Simulation summary

Task: estimate the HSE06 result for Cd<sub>2</sub>Hg<sub>3</sub>Te<sub>8</sub>Zn<sub>3</sub> (P3m1).
Answer: computed minimum direct band gap 0.772 eV

Q: What does HISS give for BaCaGa<sub>4</sub>O<sub>8</sub> (Imm2) (external pressure of 20 GPa)?
A: The computed minimum direct band gap is 6.288 eV.

Task: estimate the HSE06 result for GaLu<sub>2</sub>N<sub>5</sub>Y<sub>2</sub> (R-3m) (constrained to the Lu<sub>2</sub>In<sub>2</sub>GaN<sub>5</sub> lattice).
Answer: computed minimum direct band gap 1.971 eV

Q: What does r²SCAN0+SOC give for Al<sub>2</sub>As<sub>3</sub>In<sub>3</sub>Sb<sub>2</sub> (R3m) (uniaxial strain ∥ [1-100]: +2%)?
A: The computed minimum direct band gap is 0.833 eV, the E<sub>strain</sub> is 3.200 meV per atom and the uniaxial stress (+ tensile, − compressive) is 1.824 GPa.

Task: estimate the TASK result for Mg2CdHgTe4 (P3m1) (+1% biaxial strain in the (0001) plane).
Answer: computed minimum direct band gap 1.260 eV

In experiments on unstrained O5Ta2 (Amm2), the band gap is 4.0 eV (powder, diffuse reflectance).
Q: What does PBEsol give for O<sub>5</sub>Ta<sub>2</sub> (Pmmn) (uniaxial strain ∥ [010]: +1.5%)?
A: The computed minimum direct band gap is 2.814 eV.

Task: estimate the HLE17 result for Cd<sub>3</sub>S<sub>2</sub>Te<sub>3</sub>Zn<sub>2</sub> (Imm2).
Answer: computed minimum direct band gap 1.317 eV

When GaP0.8As0.2 (alloy, F-43m) is measured, the smallest direct gap is 2.44 eV (polycrystal, 1e+17 carriers per cm³, 300 K, electroreflectance).
Task: estimate the LDA result for AsGa<sub>5</sub>P<sub>4</sub> (Imm2) (constrained to the Al<sub>5</sub>P<sub>4</sub>As lattice).
Answer: computed minimum direct band gap 1.425 eV